Lattice constant c: calculated and measured

Ce2Fe2O3S2 (I4/mmm)
- calculated, PBEsol: 16.21 Å
- experiment: 17.689 Å (powder X-ray diffraction)

PF5 (P63/mmc)
- calculated, r²SCAN+D3(BJ): 5.936 Å
- experiment: 6.176 Å (hexagonal, frozen solid)

CeTiGe (P4/nmm)
- calculated, PBEsol: 7.734 Å
- experiment: 7.908 Å (powder X-ray diffraction)
- experiment: 7.96 Å (powder X-ray diffraction)

AgH4MoNS4 (I-4)
- calculated, HSE06+D3: 5.804 Å
- experiment: 5.802 Å (powder diffraction)

Li2Sn5 (P4/mbm)
- calculated, PBEsol: 3.077 Å
- calculated, r2SCAN: 3.13 Å
- experiment: 3.125 Å (diffraction)

double perovskite Ba2CaReO6 (I4/m)
- calculated, r2SCAN: 8.369 Å
- calculated, PBEsol: 8.315 Å
- experiment: 8.375 Å (diffraction)
- experiment: 8.383 Å (20 K, powder X-ray diffraction)

Na2ZnV2O7 (P-421m)
- calculated, PBE+U: 5.209 Å
- experiment: 5.113 Å (X-ray and neutron powder diffraction)

TlBe2BO3F2 (R32)
- calculated, PBE: 20.53 Å
- experiment: 19.942 Å (293 K, diffraction)

double perovskite Sr2CuTeO6
- calculated, PBEsol: 8.553 Å
- calculated, r2SCAN: 8.547 Å
- calculated, PBE: 8.75 Å
- experiment: 8.467 Å (powder XRD)

glaserite-type K3ErV2O8 (P-3m1)
- calculated, PBEsol: 7.501 Å
- experiment: 7.604 Å (293 K, diffraction)

Li4NH (I41/a)
- calculated, r2SCAN: 9.832 Å
- calculated, PBE: 9.886 Å
- calculated, PBEsol: 9.812 Å
- experiment: 9.918 Å (tetragonal low-temperature phase, 298 K, powder XRD)
- experiment: 9.877 Å (293 K, diffraction)

YPtAs (P63/mmc)
- calculated, r2SCAN: 15.37 Å
- experiment: 15.165 Å (AlB2-derivative)